{"formula": "calcium rhodium antimonide Ca2Rh3Sb", "sg": "R-3m, rhombohedral", "xc": "HSE06", "average volume per atom [A^3/atom]": 19.0}
{"formula": "LiLuTe2", "sg": "P3m1", "xc": "PBEsol", "average volume per atom [A^3/atom]": 29.3}
{"formula": "yttrium titanium nitride YTi2N3", "sg": "P-3m1, trigonal", "xc": "PET-OMat-S (machine-learned potential)", "G_Hill [GPa]": 146.3, "Young's modulus (Voigt–Reuss–Hill average) [GPa]": 358.8, "C11 [GPa]": 386.3, "C12 [GPa]": 112.2, "C13 [GPa]": 137.4, "C33 [GPa]": 427.0}
{"formula": "palladium manganese boride PdMn3B2", "sg": "Fmm2, orthorhombic", "xc": "r2SCAN+rVV10", "total magnetic moment per atom [μB/atom]": 1.58}
{"formula": "FePt (iron platinum)", "sg": "Pmma, orthorhombic", "xc": "r²SCAN", "DOS within ~0.4 eV of EF [states/eV per atom]": 0.709, "highest spin magnetic moment among all atomic sites [μB]": 3.254, "experiment": "FePt (CuAuI type, P4/mmm): ordered moment 2.8 μB (for Fe, 300 K, atomically ordered)"}
{"formula": "LuNbO4 (lutetium niobate)", "sg": "Pban, orthorhombic", "xc": "r²SCAN", "computed band gap [eV]": 3.95}
{"formula": "WVN2", "sg": "P-6", "xc": "r²SCAN", "300 K lattice-scattering resistivity in the basal plane [uOhm cm]": 16.93, "phonon-limited resistivity along the c axis at 300 K [uOhm cm]": 12.93, "dimensionless electron–phonon coupling λel-ph": 0.462, "electron mean free path at 300 K [nm]": 5.775}
{"formula": "BaZrO3 (barium zirconate)", "sg": "Imma, orthorhombic", "xc": "PET-MAD-S 1.6+D3(BJ) (machine-learned potential)", "average volume per atom [A^3/atom]": 14.7, "experiment": "BaZrO3 (Pm-3m): volume 14.73 Å³/atom (diffraction)"}